First-principles data

When the (110) copper(III) oxide surface [Fdd2] (d_slab = 3.7 Å) is calculated with r2SCAN+rVV10, the calculated band gap is 0.00 eV. When the (110) Rb2TaF2Br4 surface [C2/m] (d_slab = 11.9 Å) is calculated with HSE03+SOC, the calculated band gap is 0.00 eV. We ran HISS on Ta2Nb2As7P [P1] and found that its calculated band gap is 0.00 eV. When V2Fe5 [I4/mmm] is calculated with PBEsol+DMFT, the calculated band gap is 0.00 eV. When the (001) surface plane of low cristobalite (silica) (d_slab = 7.0 Å) is calculated with N12-SX, the calculated band gap is 5.52 eV. In the lab, bulk SiO2 (phase not stated) shows a band gap of 8.8 eV. When a (110) slab of Ba2MgAu (slab thickness of about 8 Å, indexed in the ordered cell, Au atoms nearest the surface replaced with Cu) is calculated with HSE03, the calculated band gap is 0.00 eV. We ran HSE on Mg2Au2Ag [P4/mbm] and found that its calculated band gap is 0.00 eV. We ran HSE on Hf3ZrO8 [I-42m] and found that its calculated band gap is 6.15 eV. We ran HSE on the (110) surface of IrPtSi [F-43m] (11.9 Å film) and found that its calculated band gap is 0.00 eV. When Hf2TeSe [Pc] is calculated with HSE, the calculated band gap is 0.00 eV. We ran LDA on the (111) L12 TiIr3 surface [Pm-3m] (d_slab = 8.9 Å) and found that its calculated band gap is 0.00 eV. When Sr2Te3Se3 [Cm] is calculated with B3LYP, the calculated band gap is 2.09 eV. When ScInGaAlO6 [R3] is calculated with GW (G0W0 from r2SCAN), the calculated band gap is 4.62 eV. When the (10-11) MgZr2 surface [C2/m] (d_slab = 13.7 Å) is calculated with HSE, the calculated band gap is 0.00 eV. When Sr2WO4 [Fmmm] is calculated with TM, the calculated band gap is 0.00 eV. We ran HSE on MoCo2Cu [I4/mmm] and found that its calculated band gap is 0.00 eV. We ran HSE on the (100) surface of SrMgAg [P4/nmm] (6.8 Å film) and found that its calculated band gap is 0.00 eV. We ran HSE06+D3(BJ) on ZrTi2Sn2S10 [C2/m] and found that its calculated band gap is 1.13 eV. When MgBe2S3 [Cc] is calculated with HSE, the calculated band gap is 4.10 eV. We ran HSE on the (10-10) surface of Ag5Al [P-62m] (8.6 Å film) and found that its calculated band gap is 0.00 eV. When Sn4Se3SC4N4F4 [Pm] is calculated with HSE, the calculated band gap is 3.31 eV. When delta′-niobium nitride [P63/mmc] is calculated with HSE12s, the calculated band gap is 0.00 eV. Measurements on NbN (phase not stated) find a band gap of 0 eV (a metal, no gap). We ran HSE on Ni3Pt5Pd6Al2 [C2] and found that its calculated band gap is 0.00 eV. When NaMg2AlS4 [I-42m] is calculated with GGA-PBEsol, the calculated band gap is 3.27 eV. We ran HSE on the (0001) surface of D024 TiPt3 [P63/mmc] (4.5 Å film) and found that its calculated band gap is 0.00 eV. When AgAl4InSe8 [P-42m] is calculated with r²SCAN, the calculated band gap is 1.22 eV. We ran HSE on Ti4C2O [C2/m] and found that its calculated band gap is 0.00 eV. When the (100) LiCaBi surface [Pnma] (d_slab = 3.8 Å) is calculated with vdW-DF-C09, the calculated band gap is 1.45 eV. We ran LDA on the (11-20) barium zinc oxysulfide surface [P3m1] (d_slab = 8.0 Å) and found that its calculated band gap is 2.29 eV. In the lab, bulk BaZnOS (Cmcm) shows a band gap of 3.9 eV (powder, diffuse reflectance). When a two-dimensional crystal of Hf2SSe3 [P2/m] (thickness 1 layer) is calculated with HSE06+D3, the calculated band gap is 1.34 eV. As measured, bulk Hf2SSe3 (alloy, P-3m1) has a band gap of 1.35 eV (300 K, optical absorption edge). We ran HSE on Rh2In5 [C2/m] and found that its calculated band gap is 0.00 eV. When SrAs2SeS3 [P1] is calculated with r²SCAN, the calculated band gap is 1.58 eV.